Computed values

According to PET-OMat-S (machine-learned potential), monoclinic Ag$_2$Sb$_2$Se$_5$S in Cm has a bulk modulus B of 29 GPa. At the HSE level, a (001)-oriented surface of monoclinic TaW$_2$Mo$_8$ in C2/m (17.8 Å slab) shows a vacuum work function of 4.03 eV. According to GGA-PBEsol, Cd$_\text{In}$ in rhombohedral InGaZnO$_4$ (IGZO) in R3m (substitution level 1/4) has a total spin moment per cell of 0.992 μB and a max. atomic spin moment m$_s$ of 0.134 μB. At the r²SCAN level, Ca2RuAlO6 in Fm-3m (remark: not the ground state) shows a G$_H$ of 110.0 GPa, an E$_{VRH}$ of 277.4 GPa, an elastic stiffness coefficient c$_{11}$ of 346.8 GPa, an elastic stiffness coefficient c$_{12}$ of 116.0 GPa, an elastic stiffness coefficient c$_{44}$ of 106.6 GPa and a max. atomic spin moment m$_s$ of 1.710 μB. According to LDA, a (110)-oriented surface of orthorhombic PtBi$_2$ (platinum dibismuthide) in Pnnm (8.6 Å slab) has a vacuum work function of 4.46 eV. At the MACE-MPA-0 (machine-learned potential) level, Ca$_\text{Ba}$ in tetragonal Ba$_3$Pt$_4$Sn$_4$ in I-42m (substitution level 1/9) shows an energy of substitution of 0.19 eV. According to r2SCAN+D3(BJ), a neutral W vacancy (site 1 of 2) in VW2TaS8 in P3m1 (36-atom cell) has a N(E) within ~0.4 eV of E$_F$ of 0.245 states/eV per atom, a near-E$_F$ spin polarization of -17.61 % and a max. atomic spin moment m$_s$ of 0.988 μB. At the HSE level, Cd$_\text{Ga}$ in rhombohedral Sc$_4$Ru$_2$GaSn in R-3m (substitution level 1/4) shows a N(E) within ~0.4 eV of E$_F$ of 0.396 states/eV per atom. At the rev-vdW-DF2 level, trigonal Ti$_6$Si$_2$CF$_6$ in P-31m (remark: doubtful: the cell and its end members may not have kept one structure) shows a formation energy referenced to the P-3m1 phases of Ti$_2$CF$_2$ and Ti$_2$SiF$_2$ of 124.2 meV per atom. According to rev-vdW-DF2, the (100) surface of Rb2SrSnTe4 in I-42m (13.0 Å film) has a computed E$_g$^dir of 1.302 eV. According to rVV10, a 2D sheet of trigonal GeS (germanium monosulfide) in P3m1 (1-layer slab) has an energy of cleavage of 0.39 J m⁻². According to HSE, Sb$_\text{S}$ (site 1 of 3) in trigonal Ge$_2$SSe in P3m1 (substitution level 1/12) has a computed largest energy gap near the Fermi level of 0.244 eV and a computed HOMO-LUMO energy gap ΔE$_{HL}$ of 0.000 eV. When undoped Ge2SSe (alloy, Pnma) is measured, the band gap is 1.38 eV (polarised absorption and photoreflectance). According to HISS, a film, in (0001) orientation, of Ta$_2$Nb$_5$ (~13 Å thick ({111} of the parent cubic lattice), outermost Ta replaced by V) (remark: doubtful: the result may owe much to the strain of another method's geometry) has a N(E) within ~0.2 eV of E$_F$ of 0.754 states/eV per atom, a near-E$_F$ spin polarization of 11.59 % and a max. atomic spin moment m$_s$ of 2.308 μB. According to GGA-PBEsol, a (100)-oriented surface of tetragonal Rb$_2$CdF$_2$Cl$_2$ in I4/mmm (4.6 Å slab) has an electron affinity χ of 2.33 eV. According to r²SCAN, a film, in (10-11) orientation, of AlP$_3$ (about 10 Å thick, with gallium in place of the outermost aluminum) has a computed energy band gap of 0.27 eV. According to r²SCAN, V$_\text{Rh}^{0}$ in cubic SrMgRh$_4$ in F-43m (24-site supercell, all Δμ = 0 relative to the elemental phases) has a defect formation enthalpy ΔH$_f$ of 0.99 eV. At the r²SCAN level, S$_\text{i}^{0}$ in orthorhombic CuSbSnS$_4$ in Imma (supercell of 28 atoms) shows a N(E) within ~0.4 eV of E$_F$ of 0.118 states/eV per atom. At the r²SCAN level, Ni$_\text{Pt}$ in rhombohedral Sc$_4$PtAu$_2$Zn in R-3m (substitution level 1/4) shows a unit cell dimension a of 4.724 Å, a c of 23.17 Å, an average bond length at the dopant site (8 nearest neighbors) of 2.825 Å and a ΔV/V (per-atom volumes) of -0.689 %. At the HSE level, a (010)-oriented surface of orthorhombic IrSbS in Pca2$_1$ (12.0 Å slab) shows a computed energy band gap of 0.79 eV. According to r²SCAN, Pt$_\text{Ge}^{0}$ in tetragonal Zr$_2$PtGe$_2$ in P4/mbm (30-site supercell, all Δμ = 0 relative to the elemental phases) has a defect formation enthalpy ΔH$_f$ of -0.62 eV. According to r2SCAN+D3(BJ), a 2D sheet of rhombohedral MgS$_2$C$_2$O$_6$F$_6$ in R-3 (1-layer slab) (remark: doubtful) has a harmonic average of the effective mass of holes over crystal directions of 6.074 m₀. At the SOGGA level, beta-Ti3Au in Pm-3n shows a N(E) within ~0.4 eV of E$_F$ of 1.118 states/eV per atom. At the r²SCAN level, the (11-20) surface of IrCo2Ni in P-6m2 (7.8 Å film) shows a vacuum work function of 4.49 eV. At the MACE-MPA-0 (machine-learned potential) level, trigonal Ru$_3$Co$_2$Ni in P3m1 shows an E$_{form}$ of 0.12 eV atom⁻¹. At the GGA-PBEsol level, Sn substituting for P (site 1 of 2) in ZnP2 in Pna21 (1 in 16) (remark: doubtful) shows a total spin moment per cell of 0.090 μB and a max. atomic spin moment m$_s$ of 0.013 μB. According to rSCAN, Ir2SbAsS2 in P21 (remark: doubtful: it includes the strain energy of another functional's geometry) has an E$_{form}$ of -0.61 eV atom⁻¹. At the r²SCAN level, Li$_\text{Ga}$ in monoclinic Ca$_2$GaAl$_2$ in C2/m (substitution level 1/6) shows an energy of substitution of 1.32 eV. At the LDA level, V$_\text{C}^{0}$ in rhombohedral Ti$_2$CGe in R-3m (28-site supercell, all Δμ = 0 relative to the elemental phases) (remark: doubtful: it includes the strain energy of another functional's geometry) shows a defect formation enthalpy ΔH$_f$ of 3.03 eV. At the r²SCAN level, V$_\text{Al}^{0}$ (4-fold site) in monoclinic MgInAlO$_4$ in Cm (supercell of 28 atoms) shows an average nearest-neighbor outward relaxation at the defect site of 0.318 Å and a maximum change in position of a host atom of 0.400 Å. According to vdW-DF2, a sheet of V2S in P4/nmm (3 layers) has a vacuum work function of 4.62 eV. At the r²SCAN level, a (11-20)-oriented surface of rhombohedral Mg$_3$La$_2$Zn$_3$ in R3m (7.5 Å slab) shows a vacuum work function of 3.44 eV. According to r²SCAN, a neutral Ti vacancy in TiMnGaC in P-6m2 (32-atom cell) has a N(E) within ~0.4 eV of E$_F$ of 0.493 states/eV per atom, a near-E$_F$ spin polarization of 9.61 %, a total spin moment per cell of 16.91 μB and a max. atomic spin moment m$_s$ of 2.532 μB.